## rhombohedral Nb3SeS5 (No. 146)
r2SCAN+D3(BJ) results
lowest optical phonon at the zone centre (negative if imaginary): 104.1 cm⁻¹

## TiSnPtS6 (R3)
HSE06+D3(BJ) results
lowest optical phonon at the zone centre (negative if imaginary): -44.15 cm⁻¹

## tetragonal Na2CaMgAs2 (No. 115)
N12 results
lowest optical phonon at the zone centre (negative if imaginary): 37.36 cm⁻¹

## tetragonal RuAgZn2 (No. 123)
MACE-MPA-0 (machine-learned potential) results
lowest optical phonon at the zone centre (negative if imaginary): 95.92 cm⁻¹

## trigonal LaCu2InO4 (No. 164), under biaxial strain of -1.5% in the (0001) plane
HSE06 results
lowest optical phonon at the zone centre (negative if imaginary): 33.33 cm⁻¹

## 27R-SiC (R3m), +2% uniaxial strain along [0001], other dimensions held
r2SCAN results
lowest optical phonon at the zone centre (negative if imaginary): 102.2 cm⁻¹
mean electronic relative permittivity: 6.681
long-wavelength refractive index (mean over directions): 2.585
birefringence (extraordinary less ordinary index): 0.076
observed: unstrained SiC (3C, F-43m): electronic permittivity 6.38 (infrared transmission); unstrained SiC (6-layer polytype, P63mc): size of the birefringence 0.043 (at 589 nm, Thibault's sodium-light value); unstrained SiC (moissanite): refractive index 2.65 (single crystal, synthetic gemstone)

## PbGe2Te3 (Cm)
PBEsol results
lowest optical phonon at the zone centre (negative if imaginary): 37.61 cm⁻¹

## orthorhombic SrYAgSe3 (No. 63)
HSE06 results
lowest optical phonon at the zone centre (negative if imaginary): 39.46 cm⁻¹

## FeRhNi (I4mm)
PBEsol results
lowest optical phonon at the zone centre (negative if imaginary): 156.8 cm⁻¹

## Pb4CdSTe4 (R-3m), -1.6% biaxial strain in the (0001) plane
HSE06 results
lowest optical phonon at the zone centre (negative if imaginary): 26.63 cm⁻¹

## monoclinic Rb2BaThTe4 (No. 10)
PET-OMat-S+D3(BJ) (machine-learned potential) results
lowest optical phonon at the zone centre (negative if imaginary): 38.14 cm⁻¹

## wurtzite SiGe, under an applied pressure of 1 GPa
AM05 results
lowest optical phonon at the zone centre (negative if imaginary): 72.47 cm⁻¹

## orthorhombic KCuO (No. 63)
PBEsol results
lowest optical phonon at the zone centre (negative if imaginary): 35.09 cm⁻¹

## K2NiF4-type Ca2SiO4
PBEsol results
lowest optical phonon at the zone centre (negative if imaginary): 193.1 cm⁻¹
mean lattice thermal conductivity at 300 K: 13.58 W/(m K)
lattice thermal conductivity across the c axis at 300 K: 14.82 W/(m K)
lattice thermal conductivity along the c axis at 300 K: 11.09 W/(m K)
mean lattice thermal conductivity at 300 K with a single isotope of each element: 13.75 W/(m K)

## rhombohedral Cs3Ag3As2 (No. 166)
PET-OMAD-S (machine-learned potential) results
lowest optical phonon at the zone centre (negative if imaginary): 36.75 cm⁻¹

## tetragonal Zn2InPN4 (No. 82)
PBEsol results
lowest optical phonon at the zone centre (negative if imaginary): 148.7 cm⁻¹
mean electronic relative permittivity: 5.987
long-wavelength refractive index (mean over directions): 2.447